First-principles data

* Ru [Fm-3m]: SevenNet-0 (machine-learned potential) volume per atom 13.9 A^3/atom [experiment: Ru (P63/mmc): volume 13.57 Å³/atom (diffraction)]
* In2GaAlO6 [R3], neutral In-on-Al antisite, 40-atom cell: DFT (PBE) mean outward NN displacement Δr around the defect 0.173 Å, largest atomic shift in the host crystal 0.214 Å
* W2SnS6 [P3m1], As(S) (site 3 of 6), sublattice concentration 1/24: PET-OMAD-S (machine-learned potential) (remark: doubtful: it includes the strain energy of another functional's geometry) substitution energy E_sub 1.55 eV
* Sn3GeC4, sheet: DFT (PBEsol) (remark: doubtful: the cell and its end members may not have kept one structure) alloy formation energy referenced to the corresponding GeC and SnC sheets 30.27 meV/atom
* SrAs2O6 [P-31m], Ge(As), sublattice concentration 1/6: AM05 calculated largest energy gap near the Fermi level 3.489 eV, calculated E_gap (HOMO-LUMO) 0.000 eV
* CdZnW2O8 [P2], N(O) (site 2 of 4), 12.5% N doping: DFT (PBE) (remark: doubtful) maximum local spin moment 0.508 Bohr magnetons
* Ag3In4 [Amm2], Cd(In) (11-fold site), 12.5% Cd doping: DFT (PBEsol) lattice constant a 3.475 Å, b-axis lattice constant 4.533 Å, cell length c 18.57 Å, average distance from the impurity site to the 11 nearest atoms 3.043 Å, ΔV_atom/V_atom -0.730 %
* Pt3PdSi4 [Pm], Fe(Pt) (site 2 of 3), sublattice concentration 1/12: PET-OMat-S (machine-learned potential) substitution energy E_sub 0.38 eV